Measurements on Sb (Pm-3m) find a volume of 31.55 Å³/atom (diffraction). We ran DFT (PBEsol) on cubic Sb in Pm-3m and found that its cell volume per atom is 28.8 Å³ per atom.

We ran optB88-vdW on AuCuSn2 in P3m1 (-2.4% biaxial strain in the (0001) plane) and found that its cell volume per atom is 21.1 Å³ per atom.

When rhombohedral In₂Al₂NSb₃ in R3m is calculated with r2SCAN meta-GGA, the cell volume per atom is 27.1 Å³ per atom.

When tetragonal WCu in P4/mmm is calculated with DFT (PBE), the cell volume per atom is 14.0 Å³ per atom.

We ran DFT (PBEsol) on tetragonal MoWO₆ in P4mm ((001) plane strained biaxially by +1.5%) and found that its cell volume per atom is 14.2 Å³ per atom.

As measured, unstrained GeTe (Fm-3m) has a volume of 27.16 Å³/atom (diffraction). When α-GeTe in R3m (+1.5% [11-20] uniaxial strain) is calculated with DFT (PBE), the cell volume per atom is 28.0 Å³ per atom.

We ran DFT (PBE) on tetragonal InGa₃Al₂N₆ in P-4m2 ((110) plane strained biaxially by -2.25%) and found that its cell volume per atom is 11.7 Å³ per atom.

We ran DFT (PBE) on tetragonal GeBiSbTe₄ in I-4m2 and found that its cell volume per atom is 33.2 Å³ per atom.

When monoclinic Ga₃AlN₄ in Cm ((001) plane strained biaxially by +1%) is calculated with DFT (PBE), the cell volume per atom is 11.6 Å³ per atom.

When orthorhombic VNbO₄ in Cmmm is calculated with MACE-MPA-0 (machine-learned potential), the cell volume per atom is 11.6 Å³ per atom.

We ran r2SCAN+D3(BJ) on rhombohedral AsGaSe₂Te in R3m and found that its cell volume per atom is 24.2 Å³ per atom.

When tetragonal ZrS₂ in P4₂/nmc is calculated with DFT (PBE), the cell volume per atom is 20.9 Å³ per atom.

Experiment gives Ge (Fd-3m) a volume of 22.63 Å³/atom (298 K, diffraction). When 4H-Ge is calculated with vdW-DF-C09, the cell volume per atom is 23.7 Å³ per atom.

When hexagonal NiCu in P-6m2 is calculated with DFT (PBE), the cell volume per atom is 11.4 Å³ per atom.

In experiments on Ti (P63/mmc), the volume is 17.64 Å³/atom (diffraction). When α-Ti is calculated with SevenNet-l3i5 (machine-learned potential), the cell volume per atom is 17.4 Å³ per atom.

We ran r2SCAN meta-GGA on trigonal SnCO₄ in P321 and found that its cell volume per atom is 14.5 Å³ per atom.

When CsMn2P2 (I4/mmm) is measured, the volume is 23.87 Å³/atom (diffraction). We ran DFT (PBE) on tetragonal CsMn₂P₂ in I4/mmm and found that its cell volume per atom is 21.6 Å³ per atom.

When BaTiO3 (Pm-3m) is measured, the volume is 12.86 Å³/atom (diffraction). We ran r2SCAN+rVV10 on cubic BaTiO3 in Pm-3m and found that its cell volume per atom is 12.8 Å³ per atom.

We ran PBE+U on monoclinic Na₃LiNi₄F₁₂ in Pm and found that its cell volume per atom is 11.4 Å³ per atom.

Measurements on RbCl (Fm-3m) find a volume of 35.63 Å³/atom (diffraction). When B1 RbCl is calculated with PBE+D4, the cell volume per atom is 37.0 Å³ per atom.

When SnSiGeO6 in P1 (-3% biaxial strain in the (001) plane) is calculated with r2SCAN meta-GGA, the cell volume per atom is 13.7 Å³ per atom.

When orthorhombic TiTa₂Al₉ in Fmmm ((001) plane strained biaxially by +1.5%) is calculated with r2SCAN meta-GGA, the cell volume per atom is 16.1 Å³ per atom.

When tetragonal Na₂BaNBr in P4/mmm ((110) plane strained biaxially by +1%) is calculated with DFT (PBEsol), the cell volume per atom is 25.1 Å³ per atom.

When orthorhombic InAlP₂ in Ima2 is calculated with DFT (PBE), the cell volume per atom is 23.5 Å³ per atom.